DFT results

- Pt2Mo-type VNi2 [Immm], +1.6% biaxial strain in the (010) plane: DFT (PBEsol) atomic volume 11.1 Å³/atom; vs measured: unstrained VNi2 (Immm): volume = 11.57 Å³/atom (diffraction)
- CaCrOTe [Pmn2$_1$]: HISS (remark: doubtful: it relaxed to a cell whose proportions differ from the given one's by over 8%) atomic volume 22.3 Å³/atom
- CoNi [R-3m]: DFT (PBEsol) atomic volume 10.4 Å³/atom
- K$_2$Zn$_2$AsSb [P-6m2]: GAM atomic volume 31.8 Å³/atom
- PtIr [Pmmn]: r2SCAN meta-GGA atomic volume 14.7 Å³/atom
- La$_2$NiGe$_3$ [Pmm2]: DFT-LDA atomic volume 21.0 Å³/atom
- MgAuAl [F-43m]: r2SCAN meta-GGA atomic volume 19.8 Å³/atom
- Mo$_6$RhAl [Pm-3]: DFT (PBEsol) atomic volume 14.9 Å³/atom